Calculated properties

We ran DFT (PBEsol) on titanium (Ti) [P6/mmm, No. 191] (remark: without LO-TO splitting) and found that its ω_max(Γ) is 224 cm^-1.
We ran DFT (PBE) on anti-Ruddlesden-Popper Sr4Sb2O [I4/mmm] (remark: without LO-TO splitting) and found that its ω_max(Γ) is 284 cm^-1.
When ScY2AlO6 [R3] is calculated with SevenNet-l3i5 (machine-learned potential) (remark: without LO-TO splitting), the ω_max(Γ) is 614 cm^-1.
When calcium dichloride (CaCl2) [Fm-3m, No. 225] (under biaxial strain of +3% in the (001) plane) is calculated with AM05 (remark: without LO-TO splitting), the ω_max(Γ) is 194 cm^-1.
We ran DFT (PBEsol) on WZ gallium monoarsenide (uniaxial [0001] strain of +1.5%) (remark: without LO-TO splitting) and found that its ω_max(Γ) is 267 cm^-1. As measured, GaAs (P63mc) has a highest zone-centre phonon of 267 cm⁻¹ (nanostructure, Raman scattering at room temperature).
When Br2Cl3F3 [Cm, No. 8] is calculated with PET-MAD-S 1.6+D3(BJ) (machine-learned potential) (remark: without LO-TO splitting), the ω_max(Γ) is 468 cm^-1.
We ran MACE-MPA-0 (machine-learned potential) on Cd6As3Sb [R-3m, No. 166] (remark: without LO-TO splitting) and found that its ω_max(Γ) is 156 cm^-1.
We ran SevenNet-l3i5 (machine-learned potential) on In2GaAlO6 [P-6m2, No. 187] (remark: without LO-TO splitting) and found that its ω_max(Γ) is 678 cm^-1.
We ran DFT (PBEsol) on AgAu2N [P4/mmm, No. 123] (remark: without LO-TO splitting) and found that its ω_max(Γ) is 512 cm^-1.
When Cs2HF [R-3m, No. 166] (uniaxial [0001] strain of +1.2%) is calculated with PET-OMAD-S+D3(BJ) (machine-learned potential) (remark: without LO-TO splitting), the ω_max(Γ) is 642 cm^-1.
We ran PBE+D3(BJ) on platinum disulphide (PtS2) [P-3m1, No. 164] (remark: without LO-TO splitting) and found that its ω_max(Γ) is 332 cm^-1. In experiments on PtS2 (P-3m1), the highest zone-centre phonon is 343 cm⁻¹ (film, Raman).
When B4 magnesium monoxide (under biaxial strain of +1.5% in the (0001) plane) is calculated with DFT (PBE) (remark: without LO-TO splitting), the ω_max(Γ) is 512 cm^-1. In the lab, unstrained MgO (rocksalt, Fm-3m) shows a highest zone-centre phonon of 396 cm⁻¹ (single crystal, 300 K, infrared spectroscopic ellipsometry).